orthorhombic Si₅C₃Ge₂ [Imm2]; r2SCAN (remark: doubtful: it relaxed to a cell whose proportions differ from the given one's by over 8%); volume 13.8 Å³/atom
orthorhombic Ag₁₁CuSn₄ [Pmm2]; PET-MAD-S 1.6 (machine-learned potential); volume 18.5 Å³/atom
zinc-blende ZnS [F-43m]; PBEsol; volume 19.2 Å³/atom; vs experiment: volume = 19.84 Å³/atom (diffraction)
monoclinic Y₂Mn₃Sb₃O₁₄ [C2/m]; PBE+U; volume 12.4 Å³/atom
trigonal ordered Sc₀.₅Al₀.₅N [P3m1], pressure: 5 GPa; PBEsol; volume 11.8 Å³/atom
Al3PAs2 [Imm2]; PBE; volume 22.7 Å³/atom
HfZr3O8 [Pmm2], +2.4% uniaxial strain along [001]; PBEsol; volume 11.2 Å³/atom
trigonal GaBP₂ [P3m1], ε_[0001] = -1%, uniaxial; revPBE; volume 16.4 Å³/atom
AlN; r2SCAN; volume 10.4 Å³/atom; vs experiment: volume = 10.43 Å³/atom (diffraction)
InN, ε_[11̄00] = +0.75%, uniaxial; GFN1-xTB (tight binding); volume 17.5 Å³/atom; vs experiment: unstrained InN (P63mc): volume = 15.39 Å³/atom (diffraction)
Sr2MnVO6 [P4/mmm]; PET-OMat-S (machine-learned potential); volume 11.9 Å³/atom
monoclinic WCrO₆ [P2₁]; PBEsol; volume 13.0 Å³/atom
SrLa2P2Cl2 [Cc], +1% biaxial strain in the (001) plane; PBE; volume 27.5 Å³/atom
monoclinic MgZn₅O₆ [Cm]; SevenNet-l3i5 (machine-learned potential); volume 12.4 Å³/atom
cubic CuO [Fm3̄m]; PET-MAD-S 1.6 (machine-learned potential); volume 9.1 Å³/atom; vs experiment: CuO (C2/c): volume = 10.11 Å³/atom (diffraction)
Pb4HfZrSn2O12 [Amm2], -0.5% biaxial strain in the (100) plane; PET-OMAD-S (machine-learned potential); volume 13.9 Å³/atom
tetragonal ordered Cs₀.₅Rb₀.₅Os₂O₆ [I4̄m2]; r2SCAN; volume 14.4 Å³/atom
orthorhombic MgSn₂O₅ [Cmcm]; rigid-ion Morse (force field); volume 13.0 Å³/atom
tetragonal ordered Hf₀.₅Ti₀.₅N [P4/mmm], pressure: 6 GPa; SCAN; volume 10.3 Å³/atom
pyrite-type SiO2 [Pa-3]; PET-OMAD-S (machine-learned potential); volume 7.4 Å³/atom; vs experiment: SiO2 (P3221): volume = 12.54 Å³/atom (diffraction)
monoclinic Hf₄ZrW₃C₈ [Cm], ε_biax = -1.2% in the (001) plane; PBEsol; volume 11.3 Å³/atom
orthorhombic ordered W₀.₅Mo₀.₅N [Imm2], ε_biax = +2.4% in the (001) plane; PET-OMat-S (machine-learned potential); volume 10.6 Å³/atom
HfSSe [P-3m1]; PBE+D3(BJ); volume 22.9 Å³/atom
rock-salt TaC [Fm-3m]; r2SCAN+rVV10; volume 11.1 Å³/atom; vs experiment: volume = 11.04 Å³/atom (diffraction)
PdSTe [P3m1]; PBE+D3(BJ); volume 19.8 Å³/atom
orthorhombic TaTi₂PdSi₄ [Pmmm], pressure: 20 GPa; PBEsol; volume 13.0 Å³/atom
IrAg [P-6m2]; PET-OMat-S (machine-learned potential); volume 15.9 Å³/atom
NiCo2CuAl2 [P-4m2]; PBEsol; volume 13.9 Å³/atom
MnNiTi2O6 [R3]; PBE; volume 10.6 Å³/atom
ZrTiNbN3 [Imm2]; PBEsol; volume 10.6 Å³/atom
orthorhombic SrLuCuS₃ [Cmcm], ε_biax = +1.5% in the (001) plane; PBE; volume 21.9 Å³/atom; vs experiment: unstrained SrLuCuS3 (Cmcm): volume = 21.15 Å³/atom (298 K, diffraction)
GeSn2 [P-3m1]; GFN1-xTB (tight binding); volume 30.1 Å³/atom